Within MACE-MPA-0 (machine-learned potential), tetragonal FePd6Ir (space group No. 123) is found to have a formation enthalpy of 0.03 eV per atom.
Within vdW-DF, rhombohedral VSb3Te8 (space group No. 166) is found to have a DOS within ~0.4 eV of EF of 0.620 states/eV per atom, an electron spin polarization in an energy window around EF of 10.43 % and a largest local spin magnetic moment μ_spin of 1.652 μB.
Within r2SCAN meta-GGA, orthorhombic Cr3B4 (space group No. 71) is found to have a formation enthalpy of -0.36 eV per atom. When Cr3B4 (Immm) is measured, the formation enthalpy is -281.2 kJ/mol (orthorhombic, 298 K).
tetragonal HfIr5Al4 (space group No. 123) (+2.25% uniaxial strain along [001]) was studied in HSE06 hybrid DFT, where its computed energy gap equals 0.00 eV.
Within DFT-LDA, orthorhombic PbCdSn2Se4 (space group No. 67) (remark: doubtful: it includes the strain energy of another functional's geometry) is found to have an energy relative to the ordered I4/mmm structure of 7.977 meV/atom.
orthorhombic Lu2S2Te (space group No. 71) was studied in DFT (PBEsol), where its speed of sound (shear waves, polycrystal) equals 2.062 km s⁻¹ and its Debye temperature (elastic) equals 227.2 K.
CdMgS2 (space group I-42d) (on the lattice of PbMgS2) was studied in r2SCAN meta-GGA, where its hole eff. mass (directional harmonic avg.) equals 0.587 m_0.
Within WC, hexagonal CaCdOS (space group No. 186) is found to have a computed energy gap of 1.61 eV.
Within r2SCAN meta-GGA, AuPd2In2 (space group I4mm) is found to have an atomic volume of 18.5 Å³ per atom.
Within MACE-MPA-0 (machine-learned potential), tetragonal Mg3TaAu4 (space group No. 123) is found to have a frequency of the lowest Γ-point optical mode (negative values denote imaginary frequencies) of 42.89 cm⁻¹.
Within DFT-LDA, HfV3Mg2C2 (space group P3m1) (on the lattice of HfV3Pb2C2) is found to have a DOS within ~0.2 eV of EF of 0.738 states/eV per atom.
Within SevenNet-l3i5 (machine-learned potential), Pb2SnHg2Se5 (space group R3m) (remark: without LO-TO splitting) is found to have a highest-frequency Γ mode without LO–TO splitting of 150 cm⁻¹.
Ce2GaAl4Si (space group Amm2) was studied in r2SCAN meta-GGA, where its ρ_calc equals 5.085 g/cm3, its avg. NN distance rNN equals 2.785 Å, its length of lattice vector a equals 4.497 Å, its b-axis lattice constant equals 6.311 Å, its unit-cell edge length c equals 11.18 Å and its average distance from the Ce site to its 12 nearest neighbors equals 3.149 Å.
tetragonal BaRuO4 (space group No. 141) (on the lattice of CaRuO4) was studied in HSE06 hybrid DFT, where its computed energy gap equals 2.28 eV.
Within DFT-LDA, bcc Fe (space group Im-3m) (-0.8% uniaxial strain along [111]) is found to have an atomic volume of 10.4 Å³ per atom. In the lab, unstrained Fe (Im-3m) shows a volume of 11.78 Å³/atom (diffraction).
K3Ag3SbAs (space group R3m) (at 1.5 GPa) was studied in HSE06 hybrid DFT, where its onset energy of strong light absorption (abs. coeff. 10/μm) equals 2.267 eV, its R at 589 nm equals 29.92 %, its n(589 nm) equals 3.368, its imaginary part of the refractive index at 589 nm equals 0.380, its n(193 nm) equals 1.008 and its imaginary part of the refractive index at 193 nm equals 1.296.
Within r2SCAN meta-GGA, hexagonal Y6NiGe2 (space group No. 189) (-2% biaxial strain in the (10-10) plane) is found to have a DOS within ~0.2 eV of EF of 1.306 states/eV per atom, an elastic strain energy of 4.828 meV/atom and an average in-plane normal stress (+ tensile, − compressive) of -1.573 GPa.
Co2C (space group Pnnm) (-1.5% uniaxial strain along [100]) was studied in r2SCAN meta-GGA (remark: doubtful: the average over energy may be far from the value at the Fermi level itself, and can even change the other way), where its DOS within ~0.2 eV of EF equals 0.858 states/eV per atom.
tetragonal Ba4CuO5 (space group No. 87) (on the lattice of Ca4CuO5) was studied in DFT (PBEsol), where its magnetic moment per atom equals 0.10 μB per atom.
Cs2SrSnGeTe4 (space group Cm) was studied in r2SCAN meta-GGA, where its hole eff. mass (directional harmonic avg.) equals 0.503 m_0.
Within PET-MAD-S 1.6+D3(BJ) (machine-learned potential), rhombohedral CIN (space group No. 160) is found to have an atomic volume of 25.3 Å³ per atom.
rhombohedral CoAg6 (space group No. 166) was studied in MACE-MPA-0 (machine-learned potential), where its compression modulus equals 92 GPa.
tetragonal CrNi6Al (space group No. 123) was studied in DFT (PBEsol), where its DOS within ~0.2 eV of EF equals 0.877 states/eV per atom, its electron spin polarization in an energy window around EF equals 57.08 % and its largest local spin magnetic moment μ_spin equals 1.310 μB.
PbGeO4 (space group Cmmm) was studied in r2SCAN meta-GGA (remark: doubtful: the gap is so narrow that the bands may be crossed or inverted), where its computed lowest direct bandgap equals 0.031 eV.
rock-salt indium(III) antimonide (at 1 GPa) was studied in HSE06 hybrid DFT, where its DOS within ~0.2 eV of EF equals 0.529 states/eV per atom and its mean Fermi velocity ⟨vF⟩ equals 11.46 10⁵ m/s.
Within HSE06+D3(BJ), monoclinic AsOF (space group No. 4) (started as P21) is found to have an atomic volume of 16.6 Å³ per atom.
tetragonal gadolinium cuprate (Gd2CuO4) (space group No. 139) (at 8 GPa) was studied in PBEsol+DMFT, where its maximum long-time d-shell magnetic moment in the paramagnetic phase equals 0.197 μB, its largest instantaneous d-shell magnetic moment equals 0.785 μB and its effective mass enhancement equals 1.862.
Within r2SCAN meta-GGA, ZrNi2In3 (space group P6/mmm) is found to have a DOS within ~0.2 eV of EF of 0.499 states/eV per atom.
Within HSE06+D3(BJ), trigonal ZrVS4 (space group No. 164) is found to have a magnetic moment per atom of 0.17 μB per atom.
Within r2SCAN meta-GGA, NiAs-type BeTe (space group P63/mmc) (at 5 GPa) is found to have a relative change in volume ΔV/V0 of -6.178 %.
Within HSE06 hybrid DFT, monoclinic CsSiH (space group No. 11) is found to have a computed lowest direct bandgap of 1.609 eV.
Within DFT (PBEsol), Sr3Fe3Si2SbO14 (space group P321) (spins 120° order) is found to have a computed energy gap of 1.18 eV.